Simulation summary

Formula; Symmetry; Case; Method; Remark; Volume per atom [Å³/atom]; experiment
UAsS; I4/mmm, No. 139; -; GGA-PBEsol; -; 19.1; UAsS (P4/nmm): volume = 20.18 Å³/atom (diffraction)
Au-Al-Zn compound Au2Al3Zn; Pn-3m, No. 224; -; GGA-PBEsol; -; 18.0; -
ordered In0.875Ga0.125Sb; P-4m2, No. 115; +0.8% uniaxial strain along [110]; GGA-PBEsol; -; 34.0; -
Na2NiS2 (sodium nickel sulfide); Ibam, No. 72; -; HISS; "not the ground state; doubtful: it relaxed to a cell whose proportions differ from the given one's by over 8%"; 21.3; -